Within HSE06, HfIrNi (Cmcm) is found to have a calculated bandgap of 0.00 eV.

Within r2SCAN, PuRhIn (P-62m) (remark: not the ground state) is found to have an electronic density of states near the Fermi level (within about 0.2 eV) of 0.981 states/eV per atom, a spin polarization near the Fermi level of 40.53 % and a maximum local spin moment of 5.147 μ_B.

Within MACE-MPA-0 (machine-learned potential), tetragonal TaNbCo₃Al₃ (P4mm, #99) (biaxially strained by +1% in the (001) plane) is found to have a volume of 14.0 A^3/atom.

When YN (Fm-3m) is measured, the volume is 14.65 Å³/atom (diffraction). rock-salt yttrium nitride was studied in revM06, where its volume equals 14.7 A^3/atom.

C2F6Zn (P21/c) (at 2 GPa) was studied in rVV10, where its volume equals 11.8 A^3/atom.

trigonal TiRuPt₂Si₅ (P3m1, #156) (+1.5% strain applied along the [0001] axis) was studied in r2SCAN, where its calculated bandgap equals 0.00 eV.

Within LDA+U, DyInCu3Au (R3m) is found to have a magnetic moment of 0.84 μB/atom.

Ti2Co2In (P4/mbm) was studied in WC, where its calculated bandgap equals 0.00 eV.

Within vdW-DF3-opt2, orthorhombic YPtAlGe (Cmcm, #63) (keeping the LaPtAlGe lattice) is found to have an electronic density of states near the Fermi level (within about 0.2 eV) of 0.605 states/eV per atom.

Experiment gives unstrained ZrS (P4/nmm) a volume of 19.88 Å³/atom (diffraction). ZrS (P4/nmm) (+1% uniaxial strain along [100]) was studied in PBEsol, where its volume equals 17.3 A^3/atom.

Within r2SCAN, monoclinic CrRu₂Rh₆ (C2/m, #12) (biaxially strained by +1.2% in the (001) plane) is found to have a volume of 13.7 A^3/atom.

Within PET-OMat-S (machine-learned potential), rhombohedral ZrTiV₃Ni (R3m, #160) is found to have an enthalpy of formation of -0.12 eV/atom.

Within PBEsol, rhombohedral MgCd₃SeTe₃ (R3m, #160) is found to have a Debye temperature from elastic wave velocities of 172.2 K.

orthorhombic PbCd₂STe₂ (Imm2, #44) (biaxially strained by +1.5% in the (001) plane) was studied in HSE06, where its a-axis lattice constant equals 4.556 Å, its lattice constant b equals 4.835 Å, its c lattice constant equals 19.39 Å, its ρ_calc equals 5.593 g/cm³, its avg. NN distance r_NN equals 2.769 Å and its min. Te–1NN distance equals 2.825 Å.

A15 V₃Co (biaxially strained by +1% in the (110) plane) was studied in MEAM (force field), where its energy relative to the unstrained structure equals 2.190 meV/atom and its average in-plane stress (tensile positive) equals 2.713 GPa.

TaCoGa2 (Cmcm) was studied in PBEsol+DMFT, where its maximum dynamically screened moment of a d shell in the paramagnetic state equals 0.127 μ_B, its largest unscreened (instantaneous) d-shell local moment equals 1.387 μ_B and its effective mass enhancement equals 1.170.